| compound | space group | case | experiment | method | remark | result |
|---|---|---|---|---|---|---|
| Mn6Pt5Ni | Pmmm | - | - | PBEsol | - | net spin moment 2.19 Bohr magnetons per atom |
| ordered PbSe0.5Te0.5 | R-3m | - | - | RPBE | - | average volume per atom 33.9 Å³/atom |
| Nb2S3Te | Pmn21 | - | - | PBE+D3(BJ) | - | mass density 5.506 g/cm^3; mean NN distance 2.513 angstrom; cell parameter a 3.284 angstrom; unit-cell parameter b 5.894 angstrom; c 12.76 angstrom; average nearest-neighbor distance at the 6-coordinate Nb site 2.557 angstrom |
| BaPbTi2O6 | Amm2 | - | - | GW (G0W0 from PBE) | - | calculated band gap Eg 3.76 eV |
| Sr2HfMnO6 | P4/mmm | keeping the Sr2TiMnO6 lattice | - | PBEsol | doubtful | electronic density of states near the Fermi level (within about 0.2 eV) 0.084 states/eV per atom; DOS spin polarization near EF 99.40 % |
| Co2NiAl3 | P-3m1 | - | - | PET-OMat-S (machine-learned potential) | - | formation energy from the elements -0.60 eV/atom |
| scandium(III) oxide | P4_2/mcm | - | Sc2O3 (cubic, Ia-3): density 3.864 g/cm³ (298 K) | r2SCAN | - | mass density 3.471 g/cm^3; mean NN distance 2.092 angstrom; cell parameter a 5.017 angstrom; c 5.243 angstrom; average nearest-neighbor distance at the 6-coordinate Sc site 2.149 angstrom |
| cinnabar-type mercuric telluride | - | - | HgTe (F-43m): band gap 0 eV (a semimetal, at an unstated temperature) | GW (G0W0 from PBE) | - | calculated band gap Eg 1.07 eV |
| Y3InN4 | R-3m | uniaxially strained by -2.4% along [0001], zero transverse strain | - | PBEsol | - | strain energy 8.365 meV per atom; stress along the uniaxial loading direction (positive for tension) -7.841 GPa |
| SnSrTi2O6 | Amm2 | - | - | PBEsol | doubtful | average electron effective mass 1.31 m_0 |
| nickel | I4/mmm | at a pressure of 4 GPa | Ni (Fm-3m) at ambient pressure: saturation moment per atom 0.6 μB (bulk) | AM05 | - | net spin moment 0.58 Bohr magnetons per atom |
| RuFeNiAl | F-43m | - | - | revPBE | - | net spin moment 1.05 Bohr magnetons per atom |
| ScInO3 | R3c | +1.5% biaxial strain in (10-10), no Poisson relaxation | - | TPSS | - | hole eff. mass (directional harmonic avg.) 1.848 m_0 |
| Fe4CoPd | Pm | - | - | PET-OMat-S (machine-learned potential) | - | lowest optical-branch frequency at the BZ center (negative for an imaginary mode) 57.52 cm⁻¹ |
| MoReS4 | Cm | -2.4% axial strain in the [010] direction | - | PBE+D3(BJ) | - | maximum first-shell S–neighbour separation r_max 2.453 angstrom; mean transverse strain ε_trans 0.656 % |
| Ni3CuAl4 | R-3m | (0001) in-plane biaxial strain of -1% | - | PBE | - | electronic density of states near the Fermi level (within about 0.2 eV) 0.335 states/eV per atom |
| MnRuCo2Si2 | P-3m1 | - | - | PBE | - | net spin moment 0.83 Bohr magnetons per atom |
| CeCu2SiGe | I4mm | (100) in-plane biaxial strain of +1.6% | - | PBEsol | - | net spin moment 0.07 Bohr magnetons per atom |
| calcium nitride chloride | R-3m | -1% axial strain in the [0001] direction | - | r2SCAN | - | calculated lowest direct band-gap energy E_dir 2.646 eV |
| NaH4BO4 | P21/c | at 0.5 GPa | - | PBE0@PBE | - | calculated lowest direct band-gap energy E_dir 7.841 eV |
| BaCaHf2O6 | Amm2 | - | - | PBEsol | - | average volume per atom 14.0 Å³/atom |
| InCoO3 | P6_3/mmc | - | - | MACE-MPA-0 (machine-learned potential) | - | lowest optical-branch frequency at the BZ center (negative for an imaginary mode) -71.65 cm⁻¹ |
| γ-Si3N4 | Fd-3m | - | Si3N4 (amorphous): electronic permittivity 4.2 | PBE | - | lowest optical-branch frequency at the BZ center (negative for an imaginary mode) 304.6 cm⁻¹; ⟨ε∞⟩ 5.294 |
| tetragonal TiRh | - | (001) in-plane biaxial strain of +1.2% | unstrained TiRh (P4/mmm): volume 14.60 Å³/atom (diffraction) | PW91 | - | average volume per atom 15.1 Å³/atom |